Calculated properties

Compound	Symmetry	Case	Theory	Volume [Å³ per atom]	measured
molybdenum phosphide (MoP)	P-6m2, No. 187	-0.8% uniaxial deformation along [0001]	DFT-PBEsol	14.1	unstrained MoP (P-6m2): volume 14.35 Å³/atom (diffraction)
rock-salt RbH	Fm-3m	-	PBE+D4	26.6	volume 27.50 Å³/atom (diffraction)
MgZnO2	R3m, No. 160	+0.75% isotropic strain within the (0001) plane	DFT-PBEsol	11.9	-
hexagonal Na3Sb	P63/mmc	+1% biaxial strain in the (0001) plane	DFT-PBEsol	29.2	unstrained Na3Sb (P63/mmc): volume 29.48 Å³/atom (diffraction)
NiAs-type PtSn	-	-2.4% isotropic strain within the (0001) plane	optB88-vdW	20.3	unstrained PtSn (P63/mmc): volume 19.78 Å³/atom (diffraction)
TaRu3	Pm-3m, No. 221	-	DFT-PBEsol	14.3	-
cristobalite-type BPO4	I-4	at 1.5 GPa	PBE+D3(BJ)	10.2	BPO4 (I-4) at ambient pressure: volume 10.38 Å³/atom (diffraction)
matlockite PbFCl	-	-	DFT-PBEsol	19.8	volume 20.31 Å³/atom (diffraction)
MgZnSe2	R-3m, No. 166	+1% isotropic strain within the (0001) plane	DFT-PBEsol	19.6	-
cubic silver oxide	-	at 12 GPa	DFT-r2SCAN	16.1	Ag2O (Pn-3m) at ambient pressure: volume 17.50 Å³/atom (diffraction)
B2 YIn	Pm-3m, No. 221	-	DFT (LDA)	24.5	volume 27.65 Å³/atom (diffraction)
rutile tin dioxide	P42/mnm, No. 136	+1.5% isotropic strain within the (001) plane	TPSS	12.6	unstrained SnO2 (P42/mnm): volume 11.91 Å³/atom (diffraction)
L12 YIn3	-	+0.5% isotropic strain within the (001) plane	DFT-PBEsol	24.0	unstrained YIn3 (Pm-3m): volume 24.33 Å³/atom (diffraction)
rock-salt potassium chloride	-	-	DFT-PBEsol	30.5	volume 30.94 Å³/atom (diffraction)
AlBNAs	R3m, No. 160	-	PET-OMat-S (machine-learned potential)	12.7	-
LaCo2B2	I4/mmm	+2% uniaxial strain along [001]	DFT-PBEsol	13.0	-